First-principles data

According to r²SCAN+D3(BJ), C4H12Br4FeP in F-43m (0.5 GPa) has a net moment of 0.23 μB per atom.
At the DFT (r2SCAN) level, CdH2 in P42/mnm shows a density of 5.433 g/cm³, a lattice constant a of 4.732 Å, a lattice constant c of 3.124 Å and a mean distance from the Cd site to its 6 nearest neighbours of 2.044 Å.
At the DFT (r2SCAN) level, ZrTaSiGe in Pmmm shows an energy of formation of -0.33 eV per atom.
According to MS-PBEl, HgBe4S3Se2 in Imm2 (remark: doubtful: it includes the strain energy of another functional's geometry) has an energy of formation of -0.75 eV per atom.
According to DFT-PBEsol, PtCuPS2 in Cmc21 has a bulk modulus of 136 GPa.
According to DFT (r2SCAN), K2In3 in I4/mmm has a lattice constant a of 6.852 Å, a lattice constant c of 15.27 Å, a density of 3.917 g/cm³ and a mean distance to the nearest neighbour of 3.147 Å.
According to DFT (LDA), D03 Mn3Si (+1% equibiaxial strain in (001)) has a volume of 10.4 Å³ per atom. As measured, unstrained Mn3Si (Fm-3m) has a volume of 11.71 Å³/atom (diffraction).
According to DFT-PBEsol, PbCdSn2SeS3 in Cm (remark: doubtful: the gap is so narrow that the bands may be inverted) has a mean electron mass of 0.21 electron masses.
According to SevenNet-0 (machine-learned potential), MnPd2 in C2/m has an energy of formation of -0.20 eV per atom.
According to PET-OMat-S (machine-learned potential), CoNi5 in P4/mmm (+1.5% biaxial strain in the (001) plane) has an energy relative to the unstrained cell of 3.627 meV/atom and a mean in-plane stress, positive in tension of 3.448 GPa.
At the PET-OMAD-S (machine-learned potential) level, CdHg2S2Se in R3m (-2.25% equibiaxial strain in (0001)) shows an energy relative to the unstrained cell of 7.284 meV/atom and a mean in-plane stress, positive in tension of -2.010 GPa.
At the hybrid DFT (HSE06) level, BiRuF6 in R-3 shows a net moment of 0.12 μB per atom.
According to hybrid DFT (HSE06), Mo2W5 in R-3m has an energy of formation of 0.00 eV per atom.
According to DFT (r2SCAN), Ag2CuPS4 in I-42m has an onset of strong absorption (10 per μm) of 2.045 eV, a reflectance at 589 nm of 30.46 %, a refractive index at 589 nm of 3.358, an extinction coefficient at 589 nm of 0.568, a refractive index at 193 nm of 2.183 and an extinction coefficient at 193 nm of 1.442.
According to DFT (r2SCAN), Zr2Cr2CN3 in Imm2 has a net moment of 0.32 μB per atom.
At the rVV10 level, Ga2SeTe2 in R-3m shows a volume of 26.4 Å³ per atom.